Computed values

When a sheet of In4Se3S is calculated with PBE+D3(BJ), the calculated smallest direct gap is 1.633 eV.
When Al₃B₅N₈ [Pm] is calculated with HSE06+D3(BJ), the calculated smallest direct gap is 3.245 eV.
We ran PBE0@PBE on MgCdZn₂Te₄ [Cm] and found that its calculated smallest direct gap is 2.591 eV.
We ran LDA on SnZnO₂ [Pm] (pressure: 1.5 GPa) and found that its calculated smallest direct gap is 0.363 eV.
We ran LDA on lithium gallate [P4/mmm] and found that its calculated smallest direct gap is 1.026 eV. In the lab, LiGaO2 (Pna21) shows a band gap of 5.6 eV (powder, optical band gap).
We ran PBEsol on ordered In₀.₇₅Sc₀.₂₅N [P3m1] and found that its calculated smallest direct gap is 0.565 eV.
When HT-clinoenstatite magnesium metasilicate (-2% axial strain in the [001] direction) is calculated with PBE+D3, the calculated smallest direct gap is 4.670 eV. Measurements on unstrained MgSiO3 (enstatite, Pbca) find a band gap of 8.8 eV (300 K, normal-incidence specular reflectance).
When ordered WS₀.₅Se₁.₅ [Pmn2₁] (under biaxial strain of -2.25% in the (001) plane, other dimensions fixed) is calculated with PBE0@PBE, the calculated smallest direct gap is 2.119 eV.
When aluminum nitride [Fm3̄m] is calculated with HSE06, the calculated smallest direct gap is 6.895 eV. Measurements on AlN (F-43m) find a smallest direct gap of 5.93 eV (film, spectroscopic ellipsometry).
We ran LAK on ordered In₀.₅Al₀.₅N [I4₁/amd] and found that its calculated smallest direct gap is 2.752 eV. Experiment gives In0.5Al0.5N (alloy, wurtzite, P63mc) an optical gap of 2.56 eV (film, sputtered on sapphire, degenerate n-type 10^20-10^21 cm-3, Burstein-Moss shifted).
We ran r2SCAN on ordered GeS₀.₅Se₀.₅ [Pm] (+3% (001) biaxial strain) and found that its calculated smallest direct gap is 1.459 eV. Experimentally, unstrained GeS0.5Se0.5 (alloy, Pnma) has a smallest direct gap of 1.38 eV (polarised absorption and photoreflectance).
When TiPtSi [F4̄3m] is calculated with LDA, the calculated smallest direct gap is 1.711 eV.